Simulation summary

Ca2TiSiO6 in #225, +1.2% uniaxial strain along [001]
functional: rigid-ion Morse (force field)
atomic volume: 11 Å3/atom
lab value: unstrained Ca2TiSiO6 (Fm-3m): volume = 10.17 Å³/atom (diffraction)